Computed values

LDA run on Y₄SiSeS₂ [P2/m, no. 10], N replacing S (site 1 of 2), 25% N finished: DOS within ~0.4 eV of E_F = 0.323 states/eV per atom
LDA run on Al₆RhGe₂ [P6̄2m, no. 189], (101̄0) surface, 5.8 Å film finished: calculated bandgap energy = 0.0 eV
r²SCAN run on Ca5Zn4Ge [P4/mmm] finished: E_form = -0.3 eV/atom
GGA-PBEsol run on ZnK₄P₂ [R3̄m, no. 166] (remark: doubtful) finished: average ε_∞ = 4.733, static refractive index n(0) averaged over directions = 2.175
MACE-MPA-0 (machine-learned potential) run on CoTi₄Zr [P4/mmm, no. 123] finished: V/N = 17 Å3/atom
BEEF-vdW run on Ga₂CuPtCa [I4̄m2, no. 119], (100) surface, 8.2 Å film finished: workfunction = 3.9 eV
HSE06 run on Ni₂MoTi₃ [P4/mmm, no. 123], neutral Ti-on-Ni antisite defect, 24-atom cell finished: DOS within ~0.4 eV of E_F = 0.763 states/eV per atom
HSE06+D3(BJ) run on SbP [P1̄, no. 2], neutral Sb vacancy defect, 36-atom cell, P-rich (remark: doubtful: it includes the strain energy of another functional's geometry) finished: defect formation energy = 1.1 eV
r2SCAN+rVV10 run on PtCaGe [Imm2, no. 44] (remark: doubtful: it includes the strain energy of another functional's geometry) finished: E_form = -1.0 eV/atom
LDA run on BiIn [P4/nmm, no. 129], P replacing Bi, 25% P finished: DOS within ~0.4 eV of E_F = 0.392 states/eV per atom
HSE06 run on YBO₂Se [Cmc2₁, no. 36], (100) surface, 11.2 Å film finished: γ_surf = 0.4 J m⁻²
GGA-PBEsol run on MgYAl4 [Immm], (100) surface, 11.2 Å film finished: DOS within ~0.2 eV of E_F = 0.544 states/eV per atom
HSE12s run on Ta₂NiS₆, neutral S vacancy defect (next to 1 Ni) in a sheet, 27-atom cell (remark: doubtful) finished: cell spin magnetic moment = 1.986 μ_B
GGA-PBEsol run on Ga₃InN₃As [Cm, no. 8] finished: E_form = -0.1 eV/atom
r2SCAN+rVV10 run on Li2PdTeO6 [R3], Sb substituting for Te, 1 in 4 finished: substitutional energy = 0.4 eV
r²SCAN run on Ru₈Si₉Ge₃ [C2, no. 5] finished: mass per unit volume = 7.486 g/cm3, average nearest-neighbor distance = 2.358 Å, a = 7.991 Å, lattice constant b = 7.889 Å, c-axis length = 9.002 Å, β angle of the conventional unit cell = 90.24 degrees
r²SCAN run on MoSrO₄ [P2₁/c, no. 14] finished: calculated bandgap energy = 4.6 eV
HISS run on clinopyroxene MgGeO₃, B replacing Ge, 12.5% B finished: calculated widest gap in the density of states around E_F = 3.814 eV, calculated gap between the highest occupied and lowest unoccupied levels = 3.814 eV, cell spin magnetic moment = 1 μ_B, highest spin magnetic moment among all atomic sites = 0.714 μ_B [observed: undoped MgGeO3 (Pbca): optical gap = 5.68 eV (polycrystal, 295 K, diffuse reflectance)]
RPA@r2SCAN run on Ru₂FeB₃ [R32, no. 155] finished: E_form = -0.2 eV/atom
r2SCAN+D3(BJ) run on Zr₂HfS₄Se₂ [P3̄m1, no. 164], Br replacing Se, 1 in 8 finished: a = 3.686 Å, c-axis length = 17.98 Å, avg. dopant–NN distance (3 neighbors) = 2.793 Å, volume change per atom = -0.100 %
r²SCAN run on Sn₂InNi₂ [Pmmn, no. 59], (100) surface, 4.4 Å film finished: workfunction = 4.4 eV
LDA run on PtIr₇ [Fm3̄m, no. 225], neutral Pt-on-Ir antisite defect (next to 10 Ir and 2 Pt), 32-atom cell finished: DOS within ~0.4 eV of E_F = 1.098 states/eV per atom
r²SCAN run on WSnS4 [Cm], sheet, 4 layers finished: DOS within ~0.2 eV of E_F = 0.254 states/eV per atom
GGA-PBEsol run on Hf4Ti2CN5 [P3m1], neutral C vacancy, 48-atom cell, from the pure elements finished: defect formation energy = 1.9 eV